DFT results

Q: What does SevenNet-0 (machine-learned potential) give for zinc-blende BiGa?
A: The VRH shear modulus G is 8.26 GPa, the VRH-averaged elastic modulus E is 22.66 GPa, the elastic tensor component C11 is 38.64 GPa, the elastic tensor component C12 is 24.63 GPa, the elastic tensor component C44 is 9.23 GPa and the VRH Poisson's ratio is 0.371.

Task: estimate the PET-MAD-S 1.6 (machine-learned potential) result for ZnGeCS (Pmm2).
Answer: VRH shear modulus G 62.00 GPa, VRH-averaged elastic modulus E 155.8 GPa, VRH Poisson's ratio 0.256, v_L (polycrystal) 6.236 km s⁻¹, polycrystalline shear wave velocity 3.571 km s⁻¹ and θ_D from the mean sound velocity 473.3 K

Q: What does MACE-MPA-0 (machine-learned potential) give for GeHfO4 (F-43m)?
A: The VRH shear modulus G is 17.04 GPa, the VRH-averaged elastic modulus E is 48.19 GPa, the elastic tensor component C11 is 107.0 GPa, the elastic tensor component C12 is 85.94 GPa, the elastic tensor component C44 is 23.52 GPa and the VRH Poisson's ratio is 0.414.

Q: What does MACE-MPA-0 (machine-learned potential) give for AgNaGeO3 (Pmm2)?
A: The VRH shear modulus G is 21.92 GPa and the VRH-averaged elastic modulus E is 58.17 GPa.

Q: What does PET-OMat-S (machine-learned potential) give for Mn3Co3Sn2 (P-4m2)?
A: The VRH shear modulus G is 46.86 GPa, the VRH-averaged elastic modulus E is 124.2 GPa, the elastic tensor component C11 is 143.7 GPa, the elastic tensor component C12 is 100.7 GPa, the elastic tensor component C13 is 104.1 GPa and the elastic tensor component C33 is 160.6 GPa.

Q: What does PET-OMat-S (machine-learned potential) give for Y2InSc2N5 (R-3m)?
A: The VRH shear modulus G is 108.6 GPa, the VRH-averaged elastic modulus E is 268.2 GPa, the elastic tensor component C11 is 333.4 GPa, the elastic tensor component C12 is 102.1 GPa, the elastic tensor component C13 is 79.25 GPa and the elastic tensor component C33 is 331.9 GPa.

Q: What does PBE+D3(BJ) give for Janus SnSSe?
A: The VRH shear modulus G is 21.67 GPa, the VRH-averaged elastic modulus E is 54.05 GPa, the elastic tensor component C12 is 30.95 GPa, the elastic tensor component C13 is 15.91 GPa and the elastic tensor component C33 is 31.72 GPa.

Task: estimate the PET-MAD-S 1.6 (machine-learned potential) result for Mo2CSi (R-3m).
Answer: VRH shear modulus G 71.71 GPa, VRH-averaged elastic modulus E 192.8 GPa, elastic tensor component C11 252.1 GPa, elastic tensor component C12 131.6 GPa, elastic tensor component C13 247.4 GPa and elastic tensor component C33 442.0 GPa

Task: estimate the r2SCAN result for Gd2O3 (P-4m2).
Answer: VRH shear modulus G 46.76 GPa, VRH-averaged elastic modulus E 123.1 GPa, elastic tensor component C11 190.7 GPa, elastic tensor component C12 95.29 GPa, elastic tensor component C13 57.39 GPa and elastic tensor component C33 202.0 GPa
Measurements on Gd2O3 (C2/m) find a shear modulus of 58.8 GPa (polycrystal, room-temperature moduli extrapolated linearly to zero porosity) and a Young's modulus of 157 GPa (powder, sonic resonance).

Task: estimate the GFN1-xTB (tight binding) result for In2PAs (F-43m).
Answer: VRH shear modulus G 19.04 GPa, VRH-averaged elastic modulus E 51.63 GPa, maximum phonon frequency at Γ (simulation cell) 326.5 cm-1, relative energy vs. R3m ordering 0.040 meV/atom, VRH Poisson's ratio 0.356 and H_V (empirical estimate) 2.875 GPa

Q: What does PET-OMat-S (machine-learned potential) give for InYN2 (R-3m)?
A: The VRH shear modulus G is 73.15 GPa, the VRH-averaged elastic modulus E is 189.1 GPa, the elastic tensor component C11 is 291.6 GPa, the elastic tensor component C12 is 94.23 GPa, the elastic tensor component C13 is 82.04 GPa and the elastic tensor component C33 is 269.4 GPa.

Task: estimate the PBE+D3(BJ) result for 1T-HfSe2 (P-3m1).
Answer: VRH shear modulus G 27.11 GPa, VRH-averaged elastic modulus E 65.31 GPa, elastic tensor component C11 120.7 GPa, elastic tensor component C12 23.61 GPa and elastic tensor component C13 8.94 GPa